First-principles data

| formula | space group | system | lab value | functional | remark | result |
|---|---|---|---|---|---|---|
| FrN4PRaSi | No. 36 | - | - | HSE06 | - | calculated Eg^dir 3.53 eV |
| Cu3Cd2Zn2GaAl2Te8Se2 | C2 | - | - | r2SCAN | - | calculated Eg^dir 0.92 eV |
| BaZrN2 | P4/nmm | - | smallest direct gap 1.99 eV (298 K, diffuse reflectance), band gap 1.97 eV (polycrystal, optical absorption edge) | HSE06 | - | calculated Eg^dir 2.10 eV; bandgap calculated with spin–orbit coupling (SOC) 2.04 eV; density 5.88 g/cm^3; energy above the convex hull of competing phases -135 meV atom⁻¹ |
| LiMg2InF8 | P2/c | - | - | HSE06 | - | calculated Eg^dir 7.33 eV |
| Y3ScO6 | R-3 | - | - | PBE0 | - | calculated Eg^dir 6.95 eV; bandgap calculated with spin–orbit coupling (SOC) 6.93 eV; density 4.83 g/cm^3; energy above the convex hull of competing phases -5 meV atom⁻¹ |
| Ba3MoO6 | No. 83 | no spin | - | r²SCANh | - | calculated Eg^dir 3.31 eV; density 6.05 g/cm^3 |
| KSScSe | No. 160 | - | - | HSE06 | - | calculated Eg^dir 3.28 eV; bandgap calculated with spin–orbit coupling (SOC) 2.29 eV |
| CuErO6Y2 | No. 12 | - | - | HSE06 | 4f levels left out | calculated Eg^dir 2.28 eV |
| indium(III) phosphate (InPO4) | No. 62 | - | - | HSE06 | - | calculated Eg^dir 5.17 eV |
| (CH4)(S8) | P4/n | - | - | HSE06 | - | calculated Eg^dir 3.38 eV |
| RbYO2 | P63/mmc | - | - | HSE06 | - | calculated Eg^dir 5.57 eV |
| Cu3Ga2LaO12Rh2 | No. 201 | - | - | HSE06 | - | calculated Eg^dir 1.32 eV; bandgap calculated with spin–orbit coupling (SOC) 1.21 eV |